At the r2SCAN level, orthorhombic VCaLiO₄ (No. 46) shows a volume of 12.1 Å³/atom. According to r²SCAN+rVV10, Co2I3Cl (P21) has a volume of 32.9 Å³/atom. At the PBE level, MnRhBe2 (Fm-3m) shows a volume of 10.5 Å³/atom. According to r2SCAN, orthorhombic PbLi₂O₂ (No. 31) has a volume of 13.8 Å³/atom. At the PBE level, NaV2O4 (C2/m) shows a volume of 11.8 Å³/atom. Experimentally, NaV2O4 (C2/c) has a volume of 11.58 Å³/atom (293 K, diffraction). At the PBE level, hexagonal Nb₃Na₂B₁₄ (No. 191) shows a volume of 9.2 Å³/atom. According to PBE, hexagonal CuCs₃O₃ (No. 189) has a volume of 26.3 Å³/atom. At the PBE level, tetragonal CrLa₂BaTe₅ (No. 140) shows a volume of 33.5 Å³/atom. According to r2SCAN, rhombohedral Sn₂Li₁₇Ge (No. 166) has a volume of 17.9 Å³/atom. At the r2SCAN level, monoclinic Sn₂Cu₂Th (No. 11) shows a volume of 20.8 Å³/atom. At the r2SCAN level, KF (Fm-3m) shows a volume of 18.9 Å³/atom. As measured, it has a volume of 19.11 Å³/atom (diffraction). According to vdW-DF3-opt2, rhombohedral Au₃AgS₂ (No. 166) has a volume of 23.1 Å³/atom. According to r2SCAN, hexagonal CdBa₃N (No. 194) has a volume of 36.9 Å³/atom. At the r²SCAN+U level, trigonal MnPO₃ (No. 162) shows a volume of 12.3 Å³/atom. According to r²SCAN+rVV10, tetragonal RuMgH₈ (No. 82) has a volume of 7.9 Å³/atom. At the PBE level, orthorhombic Al₂NiCa (No. 63) shows a volume of 18.8 Å³/atom. At the HSE06 level, rhombohedral TaYCa₂O₆ (No. 148) shows a volume of 13.4 Å³/atom. At the PBE level, half-Heusler BiPdSc (No. 216) shows a volume of 23.1 Å³/atom. According to r2SCAN, NiAs-type MgTe (P63/mmc) has a volume of 26.3 Å³/atom. Experiment gives MgTe (P63mc) a volume of 32.42 Å³/atom (diffraction). At the r²SCAN+rVV10 level, monoclinic thallium monosulfide (No. 14) shows a volume of 28.2 Å³/atom. Measurements on TlS (I4/mcm) find a volume of 25.76 Å³/atom (diffraction). According to r2SCAN, cubic AlAu₂Sc (No. 225) has a volume of 17.6 Å³/atom. According to r²SCAN+rVV10, rhombohedral MnNiI₄ (No. 166) has a volume of 31.3 Å³/atom. According to r2SCAN, Sm2Mg5Ni2Cd (Amm2) has a volume of 22.0 Å³/atom. At the r2SCAN level, orthorhombic CoLuGe₂ (No. 63) shows a volume of 16.9 Å³/atom. According to r²SCAN+rVV10, monoclinic iron telluride (No. 12) has a volume of 25.6 Å³/atom. As measured, FeTe (P63/mmc) has a volume of 17.67 Å³/atom (diffraction). At the HSE06 level, trigonal PbAg₂S₂ (No. 164) shows a volume of 22.4 Å³/atom. According to r²SCAN+rVV10, Rb5I4Br (Amm2) has a volume of 50.5 Å³/atom. At the r²SCAN+rVV10 level, tetragonal Fe₂Mn₅S₈ (No. 81) shows a volume of 20.7 Å³/atom. According to r²SCAN+rVV10, rhombohedral Cs₆OTeBr₂ (No. 146) has a volume of 45.2 Å³/atom. According to r²SCAN+U, orthorhombic CrSi₂O₅ (No. 74) has a volume of 20.4 Å³/atom. According to r²SCAN+rVV10, orthorhombic CdCaCs₄Se₄ (No. 50) has a volume of 39.0 Å³/atom. At the r2SCAN level, rhombohedral GaCo₂Nb₂Sb (No. 160) shows a volume of 16.3 Å³/atom.